Task: estimate the DFT (PBE) result for B4 ZnO.
Answer: calculated band gap 0.76 eV
When it is measured, the band gap is 3.3 eV (298 K).

Task: estimate the DFT (PBEsol) result for a sheet of HfSn2Te3S2Se.
Answer: calculated band gap 0.00 eV

Q: What does r2SCAN meta-GGA give for GaZrHf2 in Pmm2?
A: The calculated band gap is 0.00 eV.

Task: estimate the HSE06@PBE result for In3Ga3S2Se4 in Cm.
Answer: calculated band gap 1.45 eV

Task: estimate the r2SCAN meta-GGA result for Ru3YB2 in P6/mmm.
Answer: calculated band gap 0.00 eV
Experiment gives it a band gap of 0 eV (a metal, no gap).

Task: estimate the DFT-LDA result for MoMnN2 in P6_3/mmc.
Answer: calculated band gap 0.00 eV

Q: What does HSE06@PBE give for orthorhombic Bi2Se3(100) surface (17.5 Å slab)?
A: The calculated band gap is 1.49 eV.
Experimentally, bulk Bi2Se3 (tetradymite, R-3m) has a band gap of 0.27 eV (298 K).

Q: What does PBE0@PBE give for zinc-blende GaP(110) surface (7.8 Å slab)?
A: The calculated band gap is 2.62 eV.
In the lab, bulk GaP (zincblende, F-43m) shows a band gap of 2.27 eV (300 K).